Calculated properties

When KMnO4 (I41/a) is calculated with r2SCAN+U, the atomic volume is 16 Å³/atom. When KMnO4 (Pnma) is measured, the volume is 16.20 Å³/atom (diffraction).